NaHSeO4 [P21/c], -1.2% uniaxial strain along [001]
functional: SevenNet-0+D3(BJ) (machine-learned potential)
average volume per atom: 13.0 Å^3/atom
expt.: unstrained NaHSeO4 (P21/c): volume = 13.01 Å³/atom (diffraction)

Cd6Se5Te [P3m1]
functional: DFT-PBE
remark: doubtful: the gap is so narrow that the bands may be crossed or inverted
calculated band gap: 0.03 eV

iridium diphosphide [P21/c], using the IrAs2 cell parameters
functional: DFT-PBEsol
calculated minimum vertical band gap: 1.193 eV

Ge5C3 [Cm], -1.5% biaxial strain parallel to (001)
functional: PET-MAD-S 1.6 (machine-learned potential)
average volume per atom: 14.2 Å^3/atom